First-principles data

When NbCu$_3$ (space group #139) (using the NbAl$_3$ cell parameters) is calculated with LDA, the DOS within ~0.2 eV of E$_F$ is 1.091 states/eV per atom and the ⟨v$_F$⟩ is 2.547 10⁵ m/s.
When VFe$_4$Pd (space group #216) (using the NbFe$_4$Pd cell parameters) is calculated with vdW-DF-cx (remark: doubtful), the DOS within ~0.2 eV of E$_F$ is 1.040 states/eV per atom, the spin polarisation near the Fermi level is -20.21 % and the maximum spin magnetic moment on a single atom is 2.153 Bohr magnetons.
When Ba3SrHf4O12 (space group Amm2) (+3.6% biaxial strain in the (001) plane, other dimensions held) is calculated with PET-MAD-S 1.6 (machine-learned potential), the total energy per atom referenced to zero strain is 40.27 meV atom⁻¹ and the avg. in-plane stress (+ = tension) is 11.72 GPa.
When alpha-quartz GeO$_2$ (space group #152) ((0001) in-plane biaxial strain of -1.5%) is calculated with PBEsol (remark: without LO-TO splitting), the highest-frequency Γ mode without LO–TO splitting is 900 cm⁻¹. Measurements on unstrained GeO2 (P3121) find a highest zone-centre phonon of 960 cm⁻¹ (Raman).
We ran r2SCAN on CuZnAl4 (space group I41/amd) and found that its heat of formation is -0.1 eV atom⁻¹.
We ran mBEEF on Pd$_2$AuIn$_4$ (space group #12) (+3% shear, axes [010] and [001]) and found that its DOS within ~0.2 eV of E$_F$ is 0.388 states/eV per atom.
When Sc$_3$IrIn$_2$Al$_3$ (space group #189) is calculated with HSE12, the DOS within ~0.2 eV of E$_F$ is 0.278 states/eV per atom.
We ran EAM (force field) on L12 Ni3Fe (space group Pm-3m) (+2.4% biaxial strain in the (001) plane, other dimensions held) (remark: without LO-TO splitting) and found that its highest-frequency Γ mode without LO–TO splitting is 283 cm⁻¹.
We ran SOGGA on Rb$_2$CdCl$_2$Br$_2$ (space group #139) and found that its lowest zone-center optical phonon frequency (negative if imaginary) is 41.40 cm⁻¹, its ⟨ε$_∞$⟩ is 3.113, its long-wavelength index of refraction (isotropic average) is 1.764 and its double refraction (n$_e$ − n$_o$) is 0.002.
When Al$_6$TeO$_{12}$ (space group #148) is calculated with PBEsol, the hole effective mass (harmonic mean over directions) is 1.104 m_e, the G$_H$ is 115.7 GPa, the Young's modulus (Voigt–Reuss–Hill average) is 295.6 GPa, the elastic constant C$_{11}$ is 377.8 GPa and the elastic constant C$_{12}$ is 134.7 GPa.
We ran r2SCAN on Cr$_5$FeIr$_2$N$_2$ (space group #139) (remark: doubtful) and found that its heat of formation is -0.2 eV atom⁻¹.
We ran PET-OMat-S (machine-learned potential) on Hf$_2$RuPd (space group #123) and found that its lowest zone-center optical phonon frequency (negative if imaginary) is 79.67 cm⁻¹.
We ran PBEsol on Cs$_2$CaMgP$_2$ (space group #115) and found that its elastic constant C$_{13}$ is 14.86 GPa, its elastic constant C$_{33}$ is 32.21 GPa, its elastic constant C$_{44}$ is 11.51 GPa, its Poisson's ratio (Hill) is 0.239, its speed of sound (longitudinal, polycrystalline) is 3.587 km s⁻¹ and its S-wave velocity of the polycrystalline material is 2.102 km s⁻¹.
When ferroelectric orthorhombic ZrO$_2$ (ε$_{biax}$ = +1% in the (010) plane, all other strains zero) is calculated with r2SCAN, the static ε$_r$ is 28. Experiment gives ZrO2 (phase not stated) a static permittivity of 24 (approximate, gate dielectric).
When Zr$_3$SeS$_5$ (space group #146) is calculated with r2SCAN+D3(BJ) (remark: without LO-TO splitting), the highest-frequency Γ mode without LO–TO splitting is 324 cm⁻¹.
We ran HSE06 on Li2CaPbBr6 (space group R3) and found that its calculated energy gap is 4.6 eV.
We ran MACE-MPA-0 (machine-learned potential) on Zn$_3$LaAl$_8$ (space group #156) (remark: without LO-TO splitting) and found that its highest-frequency Γ mode without LO–TO splitting is 407 cm⁻¹.
When Sc$_2$Se (space group #129) is calculated with TM, the DOS within ~0.2 eV of E$_F$ is 0.803 states/eV per atom.
We ran SCAN on β-Y$_2$Si$_2$O$_7$ (remark: doubtful: it includes the strain energy of another functional's geometry) and found that its heat of formation is -3.6 eV atom⁻¹.
When Al6P3AsSb2 (space group P3m1) is calculated with r2SCAN, the lowest zone-center optical phonon frequency (negative if imaginary) is 41.84 cm⁻¹, the average lattice thermal conductivity at 300 K is 30.75 W/m·K, the lattice thermal conductivity κ$_⊥$ (normal to c) at 300 K is 39.21 W/m·K and the Tr(κ$_L$)/3 at 300 K with zero isotopic mass variance is 31.13 W/m·K.
We ran GFN1-xTB (tight binding) on Al$_3$P$_2$As (space group #119) ((001) in-plane biaxial strain of +0.5%) (remark: without LO-TO splitting) and found that its highest-frequency Γ mode without LO–TO splitting is 402 cm⁻¹.
When MgSnZn$_2$Te$_4$ (space group #82) is calculated with HSE12+SOC, the volume is 34 Å³/atom.
When CaPdGe (space group #194) is calculated with MACE-MPA-0 (machine-learned potential), the G$_H$ is 25.73 GPa, the Young's modulus (Voigt–Reuss–Hill average) is 66.67 GPa, the elastic constant C$_{11}$ is 134.6 GPa, the elastic constant C$_{12}$ is 68.45 GPa, the elastic constant C$_{13}$ is 45.07 GPa and the elastic constant C$_{33}$ is 39.79 GPa.
When CuPt-ordered GaAlAs2 (space group R3m) (+0.75% biaxial strain in the (0001) plane) is calculated with PBEsol, the volume is 23 Å³/atom.
When GeSi$_3$ (space group #10) is calculated with r2SCAN, the K$_0$ is 91 GPa.
We ran SevenNet-l3i5 (machine-learned potential) on Mg$_4$RhAu (space group #123) (remark: doubtful: it relaxed to a cell whose proportions differ from the given one's by over 8%) and found that its G$_H$ is 18.01 GPa, its Young's modulus (Voigt–Reuss–Hill average) is 49.92 GPa, its elastic constant C$_{11}$ is 84.79 GPa, its elastic constant C$_{12}$ is 79.22 GPa, its elastic constant C$_{13}$ is 65.78 GPa and its elastic constant C$_{33}$ is 74.96 GPa.
We ran PBEsol on LiFeTi2O6 (space group R3) (remark: not the ground state) and found that its elastic constant C$_{33}$ is 247.5 GPa, its elastic constant C$_{44}$ is 57.68 GPa, its maximum spin magnetic moment on a single atom is 3.813 Bohr magnetons, its Poisson's ratio (Hill) is 0.300, its speed of sound (longitudinal, polycrystalline) is 7.705 km s⁻¹ and its S-wave velocity of the polycrystalline material is 4.119 km s⁻¹.
We ran PBEsol on Sc$_2$FeRu (space group #123) and found that its theoretical density is 6.623 g/cm³, its mean nearest-neighbor separation is 2.719 Å, its average nearest-neighbor distance around Fe (CN = 8) is 2.719 Å and its average nearest-neighbor distance around Ru (CN = 8) is 2.719 Å.
We ran PBEsol on FeMnO3 (space group R-3) and found that its DOS within ~0.2 eV of E$_F$ is 0.346 states/eV per atom, its spin polarisation near the Fermi level is -97.83 %, its G$_H$ is 73.10 GPa, its Young's modulus (Voigt–Reuss–Hill average) is 193.5 GPa, its elastic constant C$_{11}$ is 297.9 GPa and its elastic constant C$_{12}$ is 109.2 GPa.
We ran SevenNet-l3i5 (machine-learned potential) on HfZnAl$_2$ (space group #139) and found that its lowest zone-center optical phonon frequency (negative if imaginary) is 74.70 cm⁻¹.
We ran HSE06 on RuIr$_4$ (space group #166) and found that its calculated energy gap is 0.0 eV.
When Gd2AsO2 (space group I4/mmm) is calculated with r2SCAN, the heat of formation is -2.9 eV atom⁻¹.